Simulation summary

2H-CuAlO2 in P63/mmc | HSE06 hybrid DFT | formation energy -2.19 eV atom⁻¹
rhombohedral AgInS₂ (AIS) in R3m | r2SCAN meta-GGA | average DOS within approximately ±0.4 eV of the Fermi level 0.149 states/eV per atom
CuRuAl2 in P4/mmm, 2 + 2 superlattice | DFT-LDA (remark: doubtful: it includes the strain energy of another functional's geometry) | formation energy -0.48 eV atom⁻¹
LiCaCl3 in R3c | r2SCAN meta-GGA | reciprocal of the direction-averaged inverse hole effective mass 1.408 m0
monoclinic AsLuNSc in P2/m, SL with (m, n) = (1, 1) | r2SCAN meta-GGA | Sc–neighbour distance averaged over the 3 closest atoms 2.429 Å | Lu–neighbour distance averaged over the 3 closest atoms 2.393 Å
tetragonal Pb₂SSe in P4/mmm, SL with (m, n) = (1, 1) | GAM | Hill shear modulus 25.74 GPa | isotropic Young's modulus in the Voigt–Reuss–Hill (VRH) scheme 64.15 GPa | isotropic Poisson ratio (VRH) 0.246 | isotropic aggregate VP 3.276 km/s | vt (polycrystal) 1.901 km/s | Debye temperature (elastic) 200.7 K
orthorhombic GaRuSc in Imma | DFT (PBEsol) | average DOS within approximately ±0.4 eV of the Fermi level 0.736 states/eV per atom | Hill shear modulus 62.23 GPa | isotropic Young's modulus in the Voigt–Reuss–Hill (VRH) scheme 164.1 GPa | isotropic Poisson ratio (VRH) 0.319 | isotropic aggregate VP 5.605 km/s | vt (polycrystal) 2.893 km/s
orthorhombic CoMoTaTi in Imm2 | DFT (PBEsol) | average DOS within approximately ±0.4 eV of the Fermi level 1.071 states/eV per atom | spin polarization P close to the Fermi level 3.36 % | largest atomic spin magnetic moment 0.331 μB
1T-tantalum(IV) sulfide | RPA@r2SCAN | formation energy -1.21 eV atom⁻¹ [expt.: TaS2 (P63/mmc): formation enthalpy -354 kJ/mol (powder, Kubaschewski's thermochemical tables)]
monoclinic Bi₂NbO₈Ta in P2, SL with (m, n) = (1, 1) | DFT (PBEsol) | cell volume per atom 13.1 Å^3/atom
orthorhombic Co₄GeSiY₂ in Amm2, SL with (m, n) = (1, 1) | DFT (PBEsol) | magnetic moment per atom 0.05 μB/atom
IrCo4Ni in C2 | DFT (PBEsol) | theoretical E_gap 0.00 eV